DFT results

crystal; space group; experiment; theory; V/N [A^3/atom]
FeBrCl; Cmc21; -; r²SCAN+U+rVV10; 23.6
MgPd2ZnGa; P21/m; -; DFT (r2SCAN); 15.0
VSe3; P21/m; -; r²SCAN+rVV10; 20.2
Tl2TmInBr6; R3; -; r²SCAN+rVV10; 34.8
NaAsSe3; P21; -; r²SCAN+rVV10; 26.9
GeMo2V; No. 131; -; DFT (r2SCAN); 14.5
KAg2IrCl6; R-3; -; r²SCAN+rVV10; 25.9
MnSb4Se7; No. 8; -; r²SCAN+rVV10; 26.9
F3FrMn; No. 166; -; r²SCAN+U; 18.5
C15H14O5; No. 2; -; r²SCAN+rVV10; 9.1
CrFeP; No. 11; CrFeP (Pnma): volume = 11.55 Å³/atom (diffraction); DFT (r2SCAN); 11.7
Cu3FeTi8; No. 123; -; DFT (r2SCAN); 14.9